When an isolated sheet of W2S3Se in No. 10 (4 ML) is calculated with rVV10, the CBM depth below vacuum is 3.94 eV.
When an isolated sheet of 2H-tungsten(IV) telluride (2 ML) is calculated with rVV10, the CBM depth below vacuum is 3.83 eV.
When Mo3Se2S4 in No. 1 is calculated with PBE+D3(BJ), the average bond length from S to its 3 closest atoms is 2.398 angstrom.
When a (100) slab of Pt5PdSi3 in No. 5 (18.4 Å thick) is calculated with r2SCAN (remark: doubtful), the DOS within ~0.2 eV of EF is 0.349 states/eV per atom.
We ran PBE+D3(BJ) on an isolated sheet of 1T-stannic selenide in No. 164 (4 ML) and found that its cleaving energy is 0.38 J/m².
We ran SevenNet-0 (machine-learned potential) on neutral V_Al (site 3 of 3) in CuAl5 in No. 65 (in the aluminum-rich limit, using a cell of 36 atoms) and found that its defect formation energy is 0.26 eV.
We ran HSE06@PBE on the (110) surface of Pb2SSe in P4/mmm (6.0 Å film) and found that its calculated Eg is 2.07 eV. When bulk PbS0.5Se0.5 (alloy, Fm-3m) is measured, the band gap is 0.33 eV (300 K).
We ran PBE on neutral V_Sn in zincblende SnGe (in the germanium-rich limit, using a cell of 32 atoms) and found that its defect formation energy is 2.56 eV.
When a (001) slab of Sr2HfZrO6 in No. 14 (5.9 Å thick) is calculated with HSE06@PBE, the calculated smallest direct gap is 4.705 eV.
When neutral V_C (site 2 of 2) in 4H-carborundum (in the silicon-rich limit, using a cell of 72 atoms) is calculated with PBEsol (remark: doubtful), the defect formation energy is 4.04 eV.
We ran PBE on a (010) slab of Ta2VCN2 in No. 38 (4.5 Å thick) and found that its DOS within ~0.2 eV of EF is 0.831 states/eV per atom.
When a (111) surface slab of HfIr3 (~9 Å thick, outermost Hf replaced by V) is calculated with revPBE, the calculated Eg is 0.00 eV.